Simulation summary

NaAgH2O2 in P21212
functional: PBEsol
compression modulus: 26 GPa

Pd3CoSe2Te2 in P3m1
functional: r2SCAN+rVV10
remark: doubtful: it includes the strain energy of another functional's geometry
E_form: -0.2 eV/atom

PbSi7 in Amm2
functional: r2SCAN
density: 3.788 g/cm3
mean nearest-neighbor separation: 2.387 angstrom
unit-cell parameter a: 3.957 angstrom
length of lattice vector b: 7.944 angstrom
c lattice constant: 11.26 angstrom
mean distance between the lead site and the 4 closest atoms: 2.565 angstrom

CsCl-type MgPd in Pm-3m
functional: PBEsol
atomic volume: 16 Å^3/atom
measured: volume = 15.78 Å³/atom (diffraction)

In2GaSe3, 2D form, +1% uniaxial strain along the shortest lattice vector, other dimensions fixed
functional: HSE06@PBE
calculated smallest direct gap: 2.445 eV

V2MnNi3Ga2 in Pn-3m
functional: PBE
magnetization M: 0.0 μB per atom

Mn6IrPt in P-6m2, biaxial ε∥ = +1.5%, (0001) plane
functional: PET-OMat-S (machine-learned potential)
atomic volume: 12 Å^3/atom

PtS2 in P-3m1, biaxial ε∥ = +2%, (0001) plane
functional: PBE+D3(BJ)
remark: without LO-TO splitting
top zone-centre optical mode: 326 1/cm
measured: PtS2 (P-3m1): highest zone-centre phonon = 343 cm⁻¹ (film, Raman)

ordered Hf0.5Ti0.5N in P4/mmm, +1.6% strain applied along the [110] axis
functional: r2SCAN
density of electronic states g(E) within roughly 0.2 eV on either side of the Fermi level: 0.402 states/eV per atom
⟨vF⟩: 7.537 10⁵ m/s
E_strain: 4.549 meV/atom
tension-positive uniaxial stress: 8.597 GPa

ordered Sc0.5Ga0.5BN2 in P-42m, +1.6% strain applied along the [110] axis
functional: r2SCANh
calculated smallest direct gap: 3.713 eV

NbMo3N4 in P2/m, on the lattice of HfMo3N4
functional: SCAN
density of electronic states g(E) within roughly 0.2 eV on either side of the Fermi level: 0.468 states/eV per atom

NaLi3H8N4 in I-4
functional: LDA
remark: doubtful: it includes the strain energy of another functional's geometry
E_form: -0.6 eV/atom

rutile-type ZnF2, +3% [001] uniaxial strain, lateral dimensions fixed
functional: PBE
ε(0): 9

Cu2TlSe2 in I4/mmm, +2.4% biaxial strain parallel to (100), zero out-of-plane strain
functional: r2SCAN+rVV10
density of electronic states g(E) within roughly 0.2 eV on either side of the Fermi level: 0.448 states/eV per atom

ordered Na0.5Li0.5Se in P3m1
functional: LAK
me*: 0.38 m_0

TaWMo2P4 in Amm2, biaxial ε∥ = +2%, (001) plane
functional: r2SCAN
density of electronic states g(E) within roughly 0.2 eV on either side of the Fermi level: 0.445 states/eV per atom
E_strain: 16.59 meV/atom
average in-plane stress (σxx + σyy)/2 (tensile > 0): 8.852 GPa